First-principles data

Q: What does LDA give for monoclinic TiVO4 [Cm]?
A: The magnetic moment per atom is 0.17 μB per atom.

Q: What does WC give for trigonal CaMn2P2 [P-3m1] (in the SrMn2P2 lattice)?
A: The magnetic moment per atom is 0.74 μB per atom.

Q: What does PBEsol give for a nanosheet of Hf2VSe6 (-1.2% in-plane biaxial strain)?
A: The magnetic moment per atom is 0.13 μB per atom.

Task: estimate the r2SCAN result for Fe2Ge3 [P-4c2] (on the lattice of Ru2Ge3).
Answer: magnetic moment per atom 0.73 μB per atom

Task: estimate the PBE result for Ru4Co [P-3m1].
Answer: magnetic moment per atom 0.29 μB per atom

As measured, unstrained Co0.5Mn0.5B (alloy, Pnma) has a saturation moment per atom of 0.4245 μB (VSM).
Q: What does PBE give for MnCoB2 [Pmn21] (+1.6% uniaxial strain along [100])?
A: The magnetic moment per atom is 0.48 μB per atom.

Q: What does r2SCAN+rVV10 give for tetragonal Sr2HfRuO6 [P4/mmm]?
A: The magnetic moment per atom is 0.20 μB per atom.

Task: estimate the LDA result for trigonal Ti2VS4Se2 [P3m1] ((0001) in-plane biaxial strain of -2%).
Answer: magnetic moment per atom 0.00 μB per atom

Q: What does PBE give for cubic NiO [Fm-3m] ((110) in-plane biaxial strain of -2%)?
A: The magnetic moment per atom is 0.86 μB per atom.

Experiment gives unstrained CuCr2Se4 (Fd-3m) a saturation moment per atom of 0.7243 μB (single crystal, saturation magnetization).
Q: What does PBEsol give for spinel CuCr2Se4 (under uniaxial strain of +1.6% in the [001] direction)?
A: The magnetic moment per atom is 0.74 μB per atom.

When ErAl2 (Fd-3m) is measured, the saturation moment per atom is 2.53 μB (C15).
Task: estimate the PBE+U result for cubic Laves phase ErAl2.
Answer: magnetic moment per atom 1.08 μB per atom

Task: estimate the LDA result for tetragonal BaCaVO4 [I4mm].
Answer: magnetic moment per atom 0.10 μB per atom